Ba4 Mg1 Te5 [R-3m]; HSE06; bulk modulus: 33 GPa
Sr10MgCd [I4/mmm]; PBEsol; bulk modulus: 15 GPa
Cl1 H1 N2 Sr4 [R-3m]; HSE06; bulk modulus: 47 GPa
Al1 Co2 Lu2 [Immm]; PBEsol; bulk modulus: 114 GPa
Ba2 H2 Se1 [I4/mmm]; PET-OMAD-S (machine-learned potential); bulk modulus: 36 GPa
Ge2 Si4 W3 [C222]; SevenNet-l3i5 (machine-learned potential); bulk modulus: 216 GPa
In1 K1 O2 [P63/mmc]; PBEsol; bulk modulus: 96 GPa
NbNi3Al4 [Pm]; PBEsol; bulk modulus: 149 GPa
As3 Ba1 W1 [C2/m]; PET-OMAD-S (machine-learned potential); bulk modulus: 43 GPa
Al2 Zn1 Zr3 [P4/mmm]; PBEsol; bulk modulus: 110 GPa
Ni2 Ti1 [Fd-3m]; HISS+SOC; bulk modulus: 214 GPa
Ag1 Al2 Li1 Se1 Te3 [Cm]; PBEsol; bulk modulus: 42 GPa
Hf2 P1 Si1 Te2 [P-4m2]; rev-vdW-DF2; bulk modulus: 53 GPa
Be1 Mg1 Sb4 Sn2 [I-42m]; PBEsol; bulk modulus: 46 GPa
Lu2 Mg1 [P63/mmc]; PBEsol; bulk modulus: 46 GPa
antifluorite Mg2Ge [Fm-3m]; LDA; bulk modulus: 56 GPa; vs experiment: bulk modulus = 54.6 GPa (single crystal, from measured single-crystal elastic constants)